r2SCAN run on MgTa2O6 (P-31m) finished: volume per atom = 12 Å3/atom [lab value: MgTa2O6 (P42/mnm): volume = 11.38 Å³/atom (diffraction)]
r2SCAN+rVV10 run on PbSe₃ (I4/mcm) finished: volume per atom = 27 Å3/atom
r2SCAN run on NaNbB₂O₆ (Cc) finished: volume per atom = 13 Å3/atom
r2SCAN run on Li₂Al₂Si₃O₁₀ (P1̄) finished: volume per atom = 9 Å3/atom